Compound  Symmetry  System  Functional  Energy of formation [eV per atom]  measured
BiCu2BS4  Ama2  -  DFT (PBE)  -0.27  -
hexavanadium tridecaoxide  C2/m, No. 12  -  DFT (r2SCAN)  -2.55  formation enthalpy -4440.5 kJ/mol (298 K)
FeGaCl6  P2/c, No. 13  -  r2SCAN+U  -1.16  -
Ce3Au3Bi4  I-43d, No. 220  -  r2SCAN+rVV10  -0.83  -
Ag2MnO4Cl  P4/nmm, No. 129  -  r2SCAN+rVV10  -0.92  -
Zr3Os3SiB2  P-62m, No. 189  -  DFT (r2SCAN)  -0.71  -
PSCl3  R3m, No. 160  -  r2SCAN+D4  -0.74  -
LiMgBi  P63mc, No. 186  -  r2SCAN+rVV10  -0.46  -
RbTlTeBr6  F-43m  -  r2SCAN+rVV10  -0.93  -
Ca4HfN4  P-1, No. 2  -  DFT (PBE)  -1.14  -
LiNb2O4  Pnnm, No. 58  -  DFT (r2SCAN)  -2.58  -
Tl2PbTe2  R-3m  -  rev-vdW-DF2  -0.29  -
gadolinium ferrite perovskite  -  -  DFT (r2SCAN)  -2.76  formation enthalpy -1360 kJ/mol (298.15 K, solid-state electrochemical cells and DSC)
VReF6  R-3, No. 148  -  r2SCAN+U+rVV10  -2.59  -
CaMn2Ga2  Immm, No. 71  -  DFT (r2SCAN)  -0.33  -
basic mercury(II) sulfate  P-1, No. 2  -  r2SCAN+rVV10  -0.94  Hg3O2(SO4) (schuetteite, P3121): formation enthalpy -932.4 kJ/mol, or -0.9664 eV/atom (298.15 K)
LiTlO2  P-4m2, No. 115  -  DFT (r2SCAN)  -1.25  -
ZnTiN2  Pna21  -  DFT (r2SCAN)  -1.06  -
Re3Te4Cl  P-1  -  r2SCAN+rVV10  -0.32  -
Rb4Cu2Fe4O9  P-1  -  r2SCAN+rVV10  -1.55  -
Mn2TaAs2F3  Cm, No. 8  -  r2SCAN+rVV10  -1.61  -
Zr2V3Al  P63/mmc, No. 194  -  DFT (r2SCAN)  -0.15  -
Ba3Lu4O9  R32, No. 155  -  hybrid DFT (HSE06)  -3.27  -
K3AuH5  I4/mcm, No. 140  -  DFT (PBEsol)  -0.18  -
UWCN  Pnma  no spin  DFT (r2SCAN)  -0.76  -
Pt2SnGeTe2  P-1, No. 2  -  r2SCAN+rVV10  -0.51  -
CuAuSn2  P-3m1  -  DFT (r2SCAN)  -0.08  -
Co2PdPt4Cu  P4mm, No. 99  -  DFT (r2SCAN)  -0.13  -
CaBiS2Cl  Pnma, No. 62  -  r2SCAN+rVV10  -1.56  -
CsSmMnSe3  Cmcm, No. 63  -  r2SCAN+rVV10  -1.69  -
TiVMo2O6  R3, No. 146  -  r2SCAN+U+rVV10  -2.41  -
K2Zn3(SeO3)4  C2/c, No. 15  -  r2SCAN+rVV10  -1.36  -